orthorhombic PdSb₂ (space group Pnnm) / HSEsol / calculated band gap 0.00 eV; vs experiment: PdSb2 (Pa-3): band gap 0 eV (a metal, no gap)
orthorhombic ZnGeO₃ (space group Pmma) / DFT-r2SCAN / calculated band gap 1.62 eV
monoclinic MgCd₂STe₂ (space group Cm) / SCAN+rVV10 / calculated band gap 1.41 eV
tetragonal ordered Hg₀.₅Zn₀.₅Te (space group P4̄m2), (001) in-plane biaxial strain of +3% / WC / calculated band gap 0.00 eV
cubic Li₆OTe₂ (space group Fm3̄m) / evGW0@PBEsol / calculated band gap 2.06 eV
monoclinic Li₂AcBSe₃S (space group Cm) / DFT-HSE06 / calculated band gap 2.31 eV
monoclinic ordered Si₀.₅Ge₀.₃₇₅Sn₀.₁₂₅ (space group Pm) / DFT-HSE06 / calculated band gap 0.41 eV
LiNbO3-type ZnSnO₃ (space group R3c) / PBE0-1/3 / calculated band gap 4.68 eV; vs experiment: band gap 3.4 eV
tetragonal ordered MgS₀.₅Te₀.₅ (space group I4̄2d) / WC / calculated band gap 2.34 eV
rhombohedral Sc₃In₃AlN₇ (space group R3m) / DFT-r2SCAN / calculated band gap 1.52 eV
monoclinic Au₃In₂GaO₆ (space group C2/m) / DFT-HSE06 / calculated band gap 1.03 eV
cubic CsRbSe (space group F4̄3m) / DFT-PBEsol / calculated band gap 1.78 eV
chalcopyrite AgAlS₂, (001) in-plane biaxial strain of -1.2% / DFT-HSE06 / calculated band gap 3.19 eV; vs experiment: unstrained AgAlS2 (I-42d): band gap 3.13 eV (single crystal, room-temperature gap)
monoclinic K₂Na₂GeO₄ (space group C2/m) / rVV10 / calculated band gap 0.65 eV
BaRh3Ga2 (space group P6/mmm) / r²SCAN+SOC / calculated band gap 0.00 eV
CuAl2 (space group P2/m) / DFT-HSE06 / calculated band gap 0.00 eV; vs experiment: CuAl2 (CuAl2 type, I4/mcm): band gap 0 eV (a metal, no gap)
Hg2MgSeTe2 (space group Cm) / DFT-PBEsol (remark: doubtful: the gap is so narrow that the bands may be crossed or inverted) / calculated band gap 0.04 eV
Rn (space group P63/mmc), at 3 GPa / HSE06+D3 / calculated band gap 5.73 eV
tetragonal BaMn₂Bi₂ (space group I4/mmm), pressure: 1.5 GPa / HISS / calculated band gap 0.75 eV
rhombohedral ScAlO₃ (space group R3c) / DFT-HSE06 / calculated band gap 6.68 eV
tetragonal SrAg₅Ga (space group I4̄m2) / DFT-PBEsol / calculated band gap 0.00 eV
trigonal ordered TiS₁.₂₅Te₀.₇₅ (space group P3m1), +2.4% [112̄0] uniaxial strain / HSE06+D3(BJ) / calculated band gap 0.00 eV
rhombohedral MgBiO₃ (space group R3̄), (101̄0) in-plane biaxial strain of +2% / DFT-PBEsol / calculated band gap 0.56 eV
wolframite InNbO₄ / HISS / calculated band gap 5.79 eV